Calculated properties

Q: What does DFT (PBEsol) give for Sc6RuTe2 (P-62m) (-1.5% uniaxial deformation along [1-100])?
A: The volume is 21.3 Å3/atom.

Q: What does DFT (PBEsol) give for BiScCl6 (R-3)?
A: The volume is 25.9 Å3/atom.

Task: estimate the r2SCAN meta-GGA result for Li4B4TeSSe6 (P1).
Answer: volume 17.9 Å3/atom

Q: What does HSE06 hybrid DFT give for SrAuIn3 (I4mm)?
A: The volume is 26.5 Å3/atom.

When unstrained Ag3AsSe3 (R3c) is measured, the volume is 23.06 Å³/atom (diffraction).
Task: estimate the DFT (PBEsol) result for Ag3AsSe3 (R3c) (under biaxial strain of -1.5% in the (0001) plane).
Answer: volume 22.2 Å3/atom

Task: estimate the r2SCAN+rVV10 result for BaSrTl4Te4 (P2/m).
Answer: volume 37.1 Å3/atom

Task: estimate the SCAN result for Pt6InAl (P4/mmm).
Answer: volume 14.9 Å3/atom

Q: What does rMS-RPBEl give for Na2CaBr4 (I4/mmm)?
A: The volume is 38.1 Å3/atom.

Task: estimate the SevenNet-l3i5 (machine-learned potential) result for TlSbF6 (R-3).
Answer: volume 18.1 Å3/atom

Task: estimate the rev-vdW-DF2 result for HfSnS2Te2 (P-3m1) (under biaxial strain of -2% in the (0001) plane).
Answer: volume 25.4 Å3/atom

Q: What does r2SCAN meta-GGA give for BaAg2SiS3Se (Cm)?
A: The volume is 23.9 Å3/atom.

Q: What does rVV10 give for C3H6CrN2O6 (P21/m)?
A: The volume is 10.2 Å3/atom.

Q: What does DFT (PBEsol) give for VWNi8 (Pmmm)?
A: The volume is 11.1 Å3/atom.

Task: estimate the r2SCAN meta-GGA result for CoReO4 (Cmmm).
Answer: volume 9.7 Å3/atom

Experimentally, Ni3Fe (Pm-3m) has a volume of 11.14 Å³/atom (diffraction).
Task: estimate the PET-OMat-S (machine-learned potential) result for Ni3Fe (P63/mmc).
Answer: volume 11.0 Å3/atom

Q: What does DFT (PBEsol) give for AlCoNiCu (Pmmm)?
A: The volume is 11.1 Å3/atom.